First-principles data

cubic spinel Ge3N4 | r2SCAN | average electron effective mass: 0.38 m_0
cubic BaTiO3 (Pm-3m) | LDA | average electron effective mass: 0.53 m_0; vs measured: BaTiO3 (P4mm): electron mass 6.5 m_e (n-type)
KAgI2 (P-3m1) | r2SCAN | average electron effective mass: 0.27 m_0
InB3Sb4 (P-43m) | r2SCAN+D4 | formation energy per atom: 0.47 eV atom⁻¹
Ga7N4P3 (R3m) | PET-MAD-S 1.6 (machine-learned potential) | cell volume per atom: 14.9 A^3/atom
TaHfSi2 (P2_1/m) | PBEsol | theoretical VBM–CBM gap: 0.00 eV
fluorite-type NiSi2 | LDA | cell volume per atom: 12.8 A^3/atom; vs measured: volume 13.17 Å³/atom (diffraction)
GaBAs2 (P-6m2) | rVV10 | formation energy per atom: 0.65 eV atom⁻¹